Computed values

Crystal & Space group & Case & Theory & Volume [Å^3/atom] & observed \\
\hline
InSc$_2$YN$_4$ & I4/mmm, #139 & - & GGA-PBEsol & 12.4 & - \\
NiPdGe$_2$ & Pmn2$_1$, #31 & - & GGA-PBEsol & 14.5 & - \\
W$_2$N & I4$_1$/amd, #141 & - & SevenNet-l3i5 (machine-learned potential) & 12.3 & - \\
SnZnF$_6$ & Pm, #6 & - & GGA-PBE & 13.8 & SnZnF6 (R-3): volume = 13.55 Å³/atom (diffraction) \\
CuSbS$_2$ & R3m, #160 & pressure: 8 GPa & SevenNet-0 (machine-learned potential) & 19.9 & CuSbS2 (Pnma) at ambient pressure: volume = 20.69 Å³/atom (diffraction) \\
InSbTe$_3$ & Cc, #9 & - & GGA-PBE & 38.5 & - \\
ordered Ga$_{0.5}$Al$_{0.5}$P$_{0.5}$Sb$_{0.5}$ & R3m, #160 & - & MACE-MPA-0 (machine-learned potential) & 25.2 & - \\
ordered Sn$_{0.5}$Ge$_{0.5}$Se$_{0.25}$Te$_{0.75}$ & Cm, #8 & - & revPBE & 31.3 & - \\